First-principles data

TiNbCo₄ (C2/m), neutral Nb-site vacancy, 36-atom cell / HSE12s / density of electronic states g(E) within roughly 0.4 eV on either side of the Fermi level: 0.744 states/eV per atom
V3Ga2 (P4/mbm), (100) surface, 6.5 Å film / r2SCAN / density of electronic states g(E) within roughly 0.2 eV on either side of the Fermi level: 0.935 states/eV per atom
TlBr(101̄0) slab (P6₃/mmc), 11.6 Å film / PBEsol / IP: 4.87 eV
GeS2 (Fdd2) / PET-OMAD-S (machine-learned potential) / volume: 27.5 A^3/atom [experiment: volume = 24.82 Å³/atom (diffraction)]
Cu₄In₃AlSe₈ (P1), Pb at the In position (site 1 of 3), 1 in 6 / r2SCAN / a-axis length: 5.773 angstrom / lattice parameter b: 7.089 angstrom / lattice parameter c: 10.82 angstrom / average of the 4 shortest interatomic distances from the doping site: 2.828 angstrom / ΔV/V (per-atom volumes): 1.597 %
TaNb11 (Immm), (001) surface, 4.9 Å film / HSE06 (remark: doubtful: it includes the strain energy of another functional's geometry) / E_surf: 2.33 J m-2
Ga₆P₃As₂Sb (Pm), neutral As-site vacancy (site 2 of 2), 24-atom cell, from the pure elements / MACE-MPA-0 (machine-learned potential) / defect formation energy: 2.43 eV
Sr₂Bi₃ (Pnna), neutral interstitial O, 40-atom cell / HSEsol / density of electronic states g(E) within roughly 0.4 eV on either side of the Fermi level: 0.259 states/eV per atom
Ti₂MoN₃ (P4/mmm) / HSE06 / density of electronic states g(E) within roughly 0.4 eV on either side of the Fermi level: 0.445 states/eV per atom
Ag₂CuSbS₄ (I4̄2m), Te at the S position, 1 in 16 / mBEEF / density of electronic states g(E) within roughly 0.4 eV on either side of the Fermi level: 0.170 states/eV per atom
Sc₈C₃Se₃O (R3̄m), B at the C position, 1 in 6 / r2SCAN / a-axis length: 6.925 angstrom / lattice parameter c: 18.16 angstrom / average of the 6 shortest interatomic distances from the doping site: 2.354 angstrom / ΔV/V (per-atom volumes): 1.224 %
Hf₂Ni₃CuAl₂(112̄0) slab (P3m1), 4.1 Å film / r2SCAN / E_surf: 2.16 J m-2
HfTi3Zn8 (P3m1), neutral Ti vacancy (next to 4 Ti and 12 Zn), 36-atom cell, from the pure elements / PBEsol / defect formation energy: 2.25 eV
CdZnSe₂ (I4̄2d), Sb at the Se position, 1 in 16 / PBEsol (remark: doubtful) / total magnetization of the cell: 0.328 μB / largest local magnetic moment (spin contribution): 0.080 μB
Mg₂Sc₂Zr(001) slab (I4/mmm), 11.0 Å film / r2SCAN / vacuum work function: 3.08 eV
Mn₃V₃Si₂ (Pn3̄m) / LDA (remark: doubtful) / magnetic moment per atom: 0.16 μB/atom